First-principles data

Compound & Symmetry & System & Theory & Result & experiment \\
\hline
Mg$_{2}$ZnSSe$_{2}$ & P3m1, No. 156 & - & M06-SX & calculated smallest direct gap 3.229 eV & - \\
Ga$_{3}$BN$_{2}$P$_{2}$ & P$\bar{4}$m2, No. 115 & at the lattice parameters of Al$_{3}$BN$_{2}$P$_{2}$ & vdW-DF-cx & calculated smallest direct gap 0.514 eV & - \\
Hg$_{2}$SbI$_{2}$ & P$\bar{1}$, No. 2 & - & r²SCAN+D3(BJ)-ATM & calculated smallest direct gap 1.921 eV & - \\
BeCd$_{3}$S$_{2}$Se$_{2}$ & R3m, No. 160 & (10$\bar{1}$0) biaxial strain, ε$_{∥}$ = +1%, ε$_{⊥}$ = 0 & RS-DDH & calculated smallest direct gap 1.900 eV & - \\
InGa$_{2}$AlAs$_{4}$ & Pmm2, No. 25 & - & evGW0@PBEsol & calculated smallest direct gap 1.248 eV & - \\
ordered Sr$_{0.25}$Ca$_{0.75}$O & Pm$\bar{3}$m, No. 221 & - & RS-DDH & calculated smallest direct gap 6.033 eV & - \\
B3As2Sb & P3m1 & -1.5% biaxial strain in the (10-10) plane & DFT-HSE06 & calculated smallest direct gap 2.213 eV & - \\
BaMg$_{2}$PAs & P3m1, No. 156 & - & DFT-HSE06 & calculated smallest direct gap 2.399 eV & - \\
Al$_{4}$GeSnO$_{10}$ & Amm2, No. 38 & - & DFT-r2SCAN & calculated smallest direct gap 4.344 eV & - \\
BeZnS2 & P-4m2 & - & PBEsol+D3(BJ) & calculated smallest direct gap 3.015 eV & - \\
hexagonal Ba1 Ni1 O3 & P6$_3$mc, no. 186 & - & MVS & calculated smallest direct gap 1.347 eV & - \\
MgTe & F$\bar{4}$3m, No. 216 & under uniaxial strain of -1% in the [001] direction & DFT-PBEsol & calculated smallest direct gap 2.328 eV & unstrained MgTe (F-43m): band gap 3.6 eV \\
ordered SrTe$_{0.25}$Se$_{0.75}$ & P4/mmm, No. 123 & - & r²SCAN+D3(BJ) & calculated smallest direct gap 2.338 eV & - \\
NaBiHf$_{2}$O$_{6}$ & Imm2, No. 44 & under uniaxial strain of +1% in the [001] direction & GW (G0W0@r²SCAN) & calculated smallest direct gap 4.810 eV & - \\
Mg$_{2}$CdZnO$_{4}$ & P$\bar{4}$m2, No. 115 & - & DD-RSH-CAM+SOC & calculated smallest direct gap 4.450 eV & - \\
Li$_{2}$InBiTe$_{4}$ & P2/m, No. 10 & - & DFT-HSE06 & calculated smallest direct gap 0.696 eV & - \\
GaSbO$_{4}$ & P2$_{1}$/c, No. 14 & - & DFT-PBEsol & calculated smallest direct gap 1.112 eV & - \\
Pb$_{7}$Se$_{4}$Te$_{3}$ & R3m, No. 160 & - & DFT-HSE06 & calculated smallest direct gap 0.900 eV & - \\
NaMg$_{2}$AlS$_{4}$ & I$\bar{4}$2m, No. 121 & biaxially strained by -2.4% in the (100) plane & DFT-HSE06 & calculated smallest direct gap 4.578 eV & - \\
LiCuGa2Se4 & I-42m & +1% uniaxial strain along [100], other dimensions held & AM05 & calculated smallest direct gap 0.514 eV & - \\
Pb$_{2}$ZnSe$_{3}$ & Cc, No. 9 & at the lattice parameters of Cd$_{2}$ZnSe$_{3}$ & DFT-HSE06 & calculated smallest direct gap 1.451 eV & - \\
CsK$_{2}$RbAu$_{2}$P$_{2}$ & Pm, No. 6 & biaxially strained by -2% in the (001) plane & DD-RSH-CAM & calculated smallest direct gap 1.896 eV & - \\
MgCd$_{3}$S$_{3}$Se & P3m1, No. 156 & biaxially strained by -1.2% in the (0001) plane & SCAN0 & calculated smallest direct gap 2.854 eV & - \\
SrAl2Te4 & I422 & -2.25% biaxial strain in the (001) plane, other dimensions held & ωB97X & calculated smallest direct gap 6.591 eV & - \\
ordered Mg$_{0.5}$Zn$_{0.5}$O & R3m, No. 160 & biaxially strained by +1.2% in the (10$\bar{1}$0) plane & DFT-HSE06 & calculated smallest direct gap 3.170 eV & Mg0.5Zn0.5O (alloy, P63mc): band gap 4.5 eV (film) \\
NbOsAs & F-43m & - & DFT-HSE06 & calculated smallest direct gap 2.250 eV; hole mass (harmonic mean over directions) 0.464 m_e & - \\
PtS$_{2}$ & P6$_{3}$mc, No. 186 & - & HSEsol & calculated smallest direct gap 1.841 eV & - \\
In$_{3}$BP$_{3}$Sb & Amm2, No. 38 & - & GW (G0W0@PBE) & calculated smallest direct gap 0.723 eV & - \\
Sr2CdH6 & Fm-3m & on the lattice of Ba2CdH6 & GW (G0W0@r²SCAN) & calculated smallest direct gap 2.815 eV & - \\
InGeSbS & P3m1, No. 156 & at the lattice parameters of InGeAsS & HSE06+D3(BJ) & calculated smallest direct gap 1.084 eV & - \\
Bi4SOSe2Cl4 & Cm & +4.5% uniaxial strain along [001] & MS-PBEl & calculated smallest direct gap 1.860 eV & - \\
SrSnS$_{3}$ & C2/m, No. 12 & - & DFT-HSE06 & calculated smallest direct gap 1.539 eV & - \\